Simulation summary

zirconium diselenide (ZrSe2) (No. 11); GFN1-xTB (tight binding) (remark: doubtful: it relaxed to a cell whose proportions differ from the given one's by over 8%); cell volume per atom 23.2 A^3/atom
CIN (R3m), at 4 GPa; DFT (LDA); lowest zone-centre optic mode frequency (negative when imaginary) 187.2 cm⁻¹
Pb2OSe (I-42d); mTASK; calculated E_g 1.35 eV
ordered Ba1.5Sr0.5MgS3 (No. 8); PET-OMat-S (machine-learned potential); heat of formation -1.78 eV per atom
ScNi5Al4 (No. 123); MACE-MPA-0 (machine-learned potential); Voigt–Reuss–Hill shear modulus 57.73 GPa; modulus of elasticity (Hill average) 153.3 GPa; elastic modulus C11 183.9 GPa; elastic modulus C12 135.3 GPa; elastic modulus C13 123.8 GPa; elastic modulus C33 203.5 GPa
SrLa2O4 (No. 12); r2SCAN+D3(BJ); average of the 4 shortest interatomic distances from the La site 2.374 Å
Pb3Hg2SeTe4 (No. 166); DFT-PBEsol; K_0 51 GPa
inverse Heusler Mn2RuSn (No. 216), under biaxial strain of -0.5% in the (111) plane; DFT (LDA); net magnetization 1.66 μB per atom
magnesium orthovanadate (Mg3V2O8) (No. 64), +3.6% strain applied along the [001] axis; DFT-PBEsol; cell volume per atom 11.2 A^3/atom
ordered Ba1.5Ca0.5BeN2 (No. 38); PET-OMAD-S (machine-learned potential); heat of formation -0.76 eV per atom
HfPd2P2 (No. 164); DFT (LDA); N(E) within ~0.2 eV of E_F 0.591 states/eV per atom
Nb5Zn (No. 65); MACE-MPA-0 (machine-learned potential); heat of formation -0.01 eV per atom
InGaAlN3 (P3m1); DFT-PBEsol; lowest zone-centre optic mode frequency (negative when imaginary) 92.40 cm⁻¹
InAlO3 (No. 160); PBEsol+D3(BJ); lowest zone-centre optic mode frequency (negative when imaginary) 179.2 cm⁻¹
Zr2PdN (No. 160); DFT-PBEsol; K_0 177 GPa
niobium disulfide (NbS2) (No. 12); LDA+SOC; calculated E_g 0.00 eV; vs expt.: NbS2 (P63/mmc): band gap 0 eV (a metal, no gap)